Computed values

compound & symmetry & experiment & theory & net magnetic moment [μB/atom] \\
\hline
zinc tin arsenide Zn2Sn4As5 & P-3m1 & - & r2SCAN+rVV10 & 0.00 \\
SrHg3 & P63/mmc & - & DFT-r2SCAN & 0.00 \\
cesium potassium sodium telluride Cs2KNaTe2 & Cmcm & - & DFT-r2SCAN & 0.00 \\
cesium sodium thallium fluoride Cs2NaTlF6 & R-3m & - & DFT-r2SCAN & 0.00 \\
Lu-Co-In compound LuCo4In & F-43m & saturation moment per atom = 0.5717 μB (single crystal, 5 K, SQUID magnetometry) & DFT-r2SCAN & 1.07 \\
Na-Li-Pb compound NaLiPb2 & R-3m & - & r2SCAN+rVV10 & 0.00 \\
Li-Mg-Pt compound LiMg2Pt2 & Immm & - & DFT-PBEsol & 0.00 \\
NbHSeS & P6_3mc & - & optB86b-vdW & 0.00 \\
HfZrCu & I4mm & - & DFT-r2SCAN & 0.00 \\
La2Ge2NH & Amm2 & - & DFT-r2SCAN & 0.00 \\
In2Si3B2O10 & Fdd2 & - & DFT-r2SCAN & 0.00 \\
Ta2BiTeSe3 & R3m & - & r2SCAN+rVV10 & 0.00 \\
Sr-Ag-Tl compound SrAg2Tl & Pmma & - & DFT-r2SCAN & 0.00 \\
Ba-Pd-Sn compound Ba2PdSn & Amm2 & - & DFT-r2SCAN & 0.00 \\
rock-salt CaS & Fm-3m & - & DFT-r2SCAN & 0.00 \\
In7GeIrO8 & F-43m & - & DFT-r2SCAN & 0.00 \\
tetradymite-type Sb2Te2Se & - & - & optB86b-vdW & 0.00 \\
GeCl & P6_3/mmc & - & vdW-DF3-opt2 & 0.00 \\
WTe2O7 & Pmn2_1 & - & r2SCAN+D4 & 0.00 \\
La2AlSiH3 & Amm2 & - & DFT-r2SCAN & 0.00 \\
potassium thallium gallium fluoride KTl2GaF6 & Fm-3m & - & DFT-r2SCAN & 0.00 \\
CdSiP2 (cadmium silicon diphosphide) & Pca2_1 & - & r2SCAN+rVV10 & 0.00 \\
CuCdCl3 & R-3c & - & r2SCAN+rVV10 & 0.00 \\
Pd-Hg-Zn compound Pd2HgZn & P4/mmm & - & DFT-r2SCAN & 0.00 \\